Computed values

Ag$_3$AsO$_4$ (space group P$\bar{4}$3n) | HSE06 with spin-orbit coupling | HSE06 band gap including spin-orbit coupling 1.30 eV | VBM spin splitting (HSE06) 0.000 meV | Rashba parameter at the valence band maximum (HSE06) 0.00 eV Å | conduction-band-edge spin splitting calculated with HSE06 0.000 meV | HSE06 conduction-band-edge Rashba constant 0.00 eV Å | valley splitting Δ$_v$ of the valence band edge at the HSE06 level 0.000 meV; vs measured: band gap = 1.55 eV (powder, diffuse reflectance)
As$_2$PtRb$_2$ (space group Cmcm) | HSE06 with spin-orbit coupling | HSE06 band gap including spin-orbit coupling 1.16 eV | VBM spin splitting (HSE06) 0.000 meV | Rashba parameter at the valence band maximum (HSE06) 0.00 eV Å | conduction-band-edge spin splitting calculated with HSE06 0.000 meV | HSE06 conduction-band-edge Rashba constant 0.00 eV Å | valley splitting Δ$_v$ of the valence band edge at the HSE06 level 0.000 meV
defect chalcopyrite CdIn$_2$Te$_4$ | HSE06 with spin-orbit coupling | HSE06 band gap including spin-orbit coupling 1.40 eV | spin-orbit split-off energy Δ$_{SO}$ (HSE06) 0.912 eV | VBM spin splitting (HSE06) 1 meV | Rashba parameter at the valence band maximum (HSE06) 0.17 eV Å | conduction-band-edge spin splitting calculated with HSE06 1 meV | HSE06 conduction-band-edge Rashba constant 0.20 eV Å; vs measured: band gap = 1.15 eV (293 K, indirect, unpolarized, optical absorption)
CsSe$_6$Sn$_2$Tl (space group P1) | HSE06 with spin-orbit coupling | HSE06 band gap including spin-orbit coupling 1.97 eV | VBM spin splitting (HSE06) 15 meV | Rashba parameter at the valence band maximum (HSE06) 0.27 eV Å | single-axis spin fraction at the valence band edge in HSE06 83 % | overall single-axis fraction of the VBM spin texture (HSE06) 74 % | conduction-band-edge spin splitting calculated with HSE06 0.000 meV